First-principles data

## Pb2SnTiO6 [Amm2]
MACE-MPA-0 (machine-learned potential) results
volume: 13.8 Å³ per atom

## Sn2GeC [P-4m2, tetragonal]
r2SCAN results
volume: 21.9 Å³ per atom

## ordered Ba0.5Ca0.5TiO3 [P4/mmm, tetragonal], at a pressure of 12 GPa
rigid-ion Morse (force field) results
volume: 11.4 Å³ per atom

## PbCd5Se6 [P3m1, trigonal]
MACE-MPA-0 (machine-learned potential) results
volume: 31.8 Å³ per atom

## fluorite CdF2 [Fm-3m, cubic]
LDA results
volume: 12.4 Å³ per atom
measured: volume 13.03 Å³/atom (diffraction)

## HgVF6 [P4_2/mcm, tetragonal]
PBE+U results
volume: 13.3 Å³ per atom

## CuAu-type In0.5Ga0.5P, uniaxial [110] strain of -0.75%
PBEsol results
volume: 22.6 Å³ per atom

## InGaO3 [R-3], +2.4% biaxial strain in the (0001) plane
PBEsol results
volume: 11.5 Å³ per atom
measured: unstrained InGaO3 (P63/mmc): volume 11.42 Å³/atom (diffraction)